{"formula": "CsPbI3", "sg": "Cmcm", "xc": "GGA-PBEsol", "mean atomic volume [Å³ per atom]": 44.4, "experiment": "CsPbI3 (Pnma): volume 44.51 Å³/atom (295 K, diffraction)"}
{"formula": "ZrNi2Si2", "sg": "I4/mmm", "xc": "GGA-PBEsol", "mean atomic volume [Å³ per atom]": 13.4, "experiment": "volume 13.61 Å³/atom (diffraction)"}
{"formula": "In3Se2", "sg": "R-3m", "xc": "HSE06 hybrid DFT", "average DOS within approximately ±0.2 eV of the Fermi level [states/eV per atom]": 0.204}
{"formula": "Mn3FeCo2", "sg": "No. 123", "xc": "GGA-PBEsol", "formation energy from the elements [eV atom⁻¹]": 0.04}
{"formula": "Co2Pt", "sg": "No. 164", "case": "ε_biax = +2% in the (0001) plane, all other strains zero", "xc": "GGA-PBEsol", "average DOS within approximately ±0.2 eV of the Fermi level [states/eV per atom]": 0.906, "mean magnitude of the group velocity on the Fermi surface [10⁵ m/s]": 3.818, "spin polarisation near the Fermi level [%]": -61.06, "maximum site-projected spin moment [μB]": 1.795, "atomic orbital magnetic moment (most magnetic element) [μB]": 0.094, "elastic strain energy [meV atom⁻¹]": 17.60}
{"formula": "CaAu2GeS2Se2", "sg": "C2", "case": "+1.2% biaxial strain in the (100) plane", "xc": "HSE06+D3", "computed lowest direct bandgap [eV]": 2.107, "direction-averaged hole mass mh (harmonic mean) [m_0]": 0.575, "elastic strain energy [meV atom⁻¹]": 1.076, "average in-plane stress (tensile positive) [GPa]": 0.593}
{"formula": "LiZrCoSi", "sg": "No. 216", "xc": "GGA-PBEsol", "remark": "doubtful", "CBM effective mass [m_0]": 2.55}
{"formula": "As4SO7", "sg": "No. 2", "case": "under 1.5 GPa", "xc": "r²SCAN+D3(BJ)", "mean atomic volume [Å³ per atom]": 14.9}
{"formula": "In3BN2As2", "sg": "No. 25", "xc": "r2SCAN meta-GGA", "density [g/cm³]": 6.162, "average nearest-neighbor distance [angstrom]": 2.035, "a-axis length [angstrom]": 2.892, "b-axis length [angstrom]": 7.905, "c lattice constant [angstrom]": 6.285, "⟨d⟩ from the B site to its 2 NNs [angstrom]": 1.595}
{"formula": "PbZn3S4", "sg": "No. 160", "case": "cell parameters taken from PbZn3Se4", "xc": "HSE06 hybrid DFT", "computed lowest direct bandgap [eV]": 1.854}
{"formula": "Tl3AsS3", "sg": "No. 160", "xc": "GGA-PBEsol", "a-axis length [angstrom]": 9.446, "c lattice constant [angstrom]": 6.975, "density [g/cm³]": 7.248, "average nearest-neighbor distance [angstrom]": 2.586, "shortest bond length from As to its first coordination sphere [angstrom]": 2.270, "longest As bond length in the first coordination shell [angstrom]": 2.270, "experiment": "a = 9.571, c = 6.989 Å (ellisite, hexagonal axes, X-ray diffraction), density 7.18 g/cm³ (ellisite, calculated from X-ray cell)"}
{"formula": "Ti3RuRh2", "sg": "No. 123", "xc": "PET-OMat-S (machine-learned potential)", "mean atomic volume [Å³ per atom]": 14.8}
{"formula": "NbVF6", "sg": "No. 139", "case": "(110) biaxial strain, ε = +2%", "xc": "r2SCAN meta-GGA", "net magnetic moment μ [μB per atom]": 0.00}
{"formula": "CoNi3Sn2", "sg": "No. 164", "case": "(0001) biaxial strain, ε = -3.6%", "xc": "HISS", "average DOS within approximately ±0.2 eV of the Fermi level [states/eV per atom]": 0.429}
{"formula": "SrCaZr3O8", "sg": "No. 8", "xc": "DFT-LDA", "remark": "doubtful", "direction-averaged hole mass mh (harmonic mean) [m_0]": 2.034}
{"formula": "C15 UAl2", "case": "+1% [001] uniaxial strain", "xc": "CHGNet 0.3.0 (machine-learned potential)", "mean atomic volume [Å³ per atom]": 19.1}